formula, symmetry, case, theory, remark, result
Ni3AlO6, R3, -, r2SCANh, the magnetic order is undecided, total magnetic moment per atom 0.00 μB/atom
HfGe₂O₆, C2/c, -, r2SCAN+rVV10, -, total magnetic moment per atom 0.00 μB/atom
double perovskite LiLa₂TaO₆, -, -, HSEsol, -, computed smallest valence-to-conduction band separation at the same k-point 5.61 eV; computed band gap with SOC 5.59 eV; crystallographic density Dx 7.41 g cm⁻³; energy relative to competing phases 2 meV atom⁻¹
La₃SbO₃, C2/m, pH: 7, "a Pourbaix diagram (r2SCAN, with tabulated energies of ions and oxides)", -, "Pourbaix decomposition energy at pH 7 and 1.23 V 1.93 eV atom⁻¹; fraction of non-O, non-H atoms dissolved or released as gas at pH 7 and 1.23 V 100 %; PBR based on oxygen-containing solid products (pH 7, 1.23 V) 0.0"
LiCu₂Sn, P6₃/mmc, -, r²SCAN, -, crystallographic density Dx 7.00 g cm⁻³; energy relative to competing phases 15 meV atom⁻¹; cohesion energy 3.34 eV atom⁻¹; D(EF) 0.21 per eV per atom
Ag₂HgGeSe₃S(230) surface, Pmn2₁, -, r2SCAN+rVV10, -, γ_surf 0.35 J/m2
Mg₃In₂S₆, C2/m, -, r²SCAN, -, bulk modulus B 62 GPa
Ag₄SnTe₅, I-4, -, r2SCAN+rVV10, -, rigidity modulus 7 GPa; Young's modulus of elasticity 19 GPa